Q: What does GGA-PBEsol give for InBAl2Sb2P2 in Pmm2?
A: The mean atomic volume is 22.8 Å^3/atom.

Task: estimate the GGA-PBEsol result for Pb₃S₂Se in I4/mmm.
Answer: mean atomic volume 26.6 Å^3/atom

Task: estimate the PET-OMat-S (machine-learned potential) result for Co₂Ir in C2/c.
Answer: mean atomic volume 12.1 Å^3/atom

Q: What does PET-OMat-S (machine-learned potential) give for W3Mo2 in I4/mmm?
A: The mean atomic volume is 16.0 Å^3/atom.

Q: What does PET-OMat-S (machine-learned potential) give for ordered Al₀.₅In₀.₅N in P-4m2?
A: The mean atomic volume is 13.1 Å^3/atom.

Q: What does GGA-PBEsol give for Bi₃Ge₄SbTe₁₀ in Pm (remark: doubtful: the k-mesh, or the interpolation on it, may be too coarse)?
A: The mean atomic volume is 31.3 Å^3/atom.

Task: estimate the r2SCAN+D3(BJ) result for ordered InSe₀.₅S₀.₅ in Pm.
Answer: mean atomic volume 28.0 Å^3/atom

As measured, NNb (P63/mmc) has a volume of 10.55 Å³/atom (diffraction).
Q: What does AM05 give for anti-NiAs-type NNb?
A: The mean atomic volume is 10.6 Å^3/atom.